Benchmark for double perovskite Ba2InNbO6

Lattice constant a: expt.: 8.282 Å (diffraction) | calculated: HSE06 8.283 Å; r²SCAN 8.311 Å; PBEsol 8.268 Å